{"compound": "Fe11 O16", "space_group": "#8", "method": "r2SCAN+U", "remark": "the magnetic order is undecided", "largest atomic moment [μB]": 3.96, "magnetisation [T]": 1.00, "lead of parallel spins over the best other order [meV per magnetic atom]": -146}
{"compound": "Cd3 Se2 Te1", "space_group": "#43", "method": "r2SCAN+rVV10", "formation energy [eV per atom]": -0.6}
{"compound": "Cd1 Mn4 Se5", "space_group": "#63", "method": "r2SCAN+rVV10", "volume [Å³ per atom]": 20}
{"compound": "eringaite (calcium scandium silicate)", "method": "r2SCAN meta-GGA", "volume [Å³ per atom]": 11, "measured": "volume 11.49 Å³/atom (diffraction)"}
{"compound": "N-melilite (Y2Si3O3N4)", "method": "r2SCAN meta-GGA", "density [g/cm³]": 4.30, "energy above competing phases [meV/atom]": 26, "cohesive energy [eV/atom]": 6.50}
{"compound": "Cu1 Ga2 Mn4 Zn1", "space_group": "#166", "method": "r2SCAN meta-GGA", "density [g/cm³]": 7.18, "energy above competing phases [meV/atom]": 40, "cohesive energy [eV/atom]": 3.13, "states at Fermi level [per eV per atom]": 0.39}
{"compound": "Fe8 Nb3 Zr1", "space_group": "#156", "system": "double counting: fixed, bands: r2scan, kelvin: 600", "method": "r2SCAN+DMFT at 600 K with a fixed double counting, paramagnetic", "paramagnet's gap by DMFT [eV]": 0.0, "paramagnet's largest lasting local moment along one axis by DMFT [μB]": 0.48, "largest instantaneous local moment along one axis by DMFT [μB]": 1.84}
{"compound": "Co2 Mn5 S8", "space_group": "#8", "method": "r2SCAN meta-GGA", "formation energy [eV per atom]": -0.8}
{"compound": "Ge3 Ir4", "space_group": "#12", "method": "r2SCAN meta-GGA", "theoretical band gap [eV]": 0.0}
{"compound": "Ca1 Na1 Sb1", "space_group": "#216", "method": "the relaxation of a second structure type (r2SCAN)", "theoretical change of the functional's gap to the ZrBeSi-type form [eV]": -1.52, "change of volume to the ZrBeSi-type form [%]": -14.9}
{"compound": "Mg1 Mn2 P4 Rh2", "space_group": "#11", "method": "r2SCAN+rVV10", "density [g/cm³]": 5.85, "energy above competing phases [meV/atom]": 103, "cohesive energy [eV/atom]": 4.48, "states at Fermi level [per eV per atom]": 0.33}
{"compound": "B8 barium oxide", "method": "the RPA on two polymorphs", "correction by the RPA to the energy above the start [meV per atom]": 0.0, "energy above the start by the RPA [meV per atom]": 0.0}
{"compound": "nickel arsenate", "space_group": "#166", "method": "r2SCAN+U", "bulk modulus [GPa]": 161}
{"compound": "Ge1 Se5 V2", "space_group": "#2", "method": "r2SCAN+rVV10", "density [g/cm³]": 5.28, "energy above competing phases [meV/atom]": 34, "cohesive energy [eV/atom]": 4.14, "states at Fermi level [per eV per atom]": 0.21}
{"compound": "Bi1 In1 O2", "space_group": "#194", "method": "r2SCAN+rVV10", "density [g/cm³]": 8.90, "energy above competing phases [meV/atom]": 59, "cohesive energy [eV/atom]": 4.14, "states at Fermi level [per eV per atom]": 0.13}
{"compound": "MnCu2", "space_group": "C2/m", "method": "r2SCAN meta-GGA", "energy above competing phases [meV/atom]": 33, "states at Fermi level [per eV per atom]": 0.35}